compound & space group & case & method & result & experimental value \\
\hline
In$_{4}$N$_{3}$As & Pmm2, orthorhombic & 20 GPa & PBEsol & length of lattice vector a 3.496 Å; lattice constant b 7.273 Å; unit-cell parameter c 4.933 Å; density 7.629 g/cm³; mean nearest-neighbour distance 2.129 Å; shortest In nearest-neighbour distance 2.069 Å & - \\
lanthanum titanium oxide La$_{4}$Ti$_{3}$O$_{12}$ & R$\bar{3}$, rhombohedral & - & PBEsol & length of lattice vector a 5.532 Å; unit-cell parameter c 25.94 Å; density 6.458 g/cm³; mean nearest-neighbour distance 2.015 Å; shortest O nearest-neighbour distance 1.865 Å; maximum distance from O to its first-shell neighbors 2.083 Å & a = 5.551, c = 26.178 Å (12R) \\
intermetallic CaMg$_{2}$Bi$_{2}$ & P$\bar{3}$m1, trigonal & - & PBEsol & length of lattice vector a 4.731 Å; unit-cell parameter c 7.597 Å; density 5.712 g/cm³; mean nearest-neighbour distance 2.986 Å & a = 4.733, c = 7.678 Å (CaAl2Si2 type, trigonal, 300 K, neutron powder diffraction), density 5.8 g/cm³ (Al2CaSi2 type, direct density measurement) \\
Sb$_{4}$S$_{3}$Te$_{3}$ & C2/m, monoclinic & - & r²SCAN+D3(BJ) & length of lattice vector a 20.63 Å; lattice constant b 4.083 Å; unit-cell parameter c 6.934 Å; density 5.508 g/cm³; mean nearest-neighbour distance 2.756 Å; β (conventional cell) 94.30 ° & - \\
magnesium zinc oxide Mg$_{5}$ZnO$_{6}$ & Amm2, orthorhombic & - & r2SCAN & length of lattice vector a 4.211 Å; lattice constant b 3.484 Å; unit-cell parameter c 18.07 Å; density 3.543 g/cm³; mean nearest-neighbour distance 2.006 Å & - \\
intermetallic AuAg$_{2}$CuIn$_{12}$ & Pmm2, orthorhombic & 1 GPa & r2SCAN & length of lattice vector a 4.656 Å; lattice constant b 5.948 Å; unit-cell parameter c 13.88 Å; density 8.011 g/cm³; mean nearest-neighbour distance 2.772 Å; shortest In nearest-neighbour distance 2.642 Å & - \\
intermetallic PtPdNi$_{2}$ & C2/m, monoclinic & under uniaxial strain of -1% in the [100] direction & PBEsol & length of lattice vector a 8.404 Å; lattice constant b 2.670 Å; unit-cell parameter c 4.633 Å; density 13.59 g/cm³; mean nearest-neighbour distance 2.571 Å; shortest Pd nearest-neighbour distance 2.575 Å & - \\
lead germanide Pb$_{3}$Ge$_{13}$ & P3m1, trigonal & 2 GPa & PBE & length of lattice vector a 4.172 Å; unit-cell parameter c 27.85 Å; density 6.195 g/cm³; mean nearest-neighbour distance 2.521 Å; shortest Ge nearest-neighbour distance 2.449 Å; maximum distance from Ge to its first-shell neighbors 2.761 Å & - \\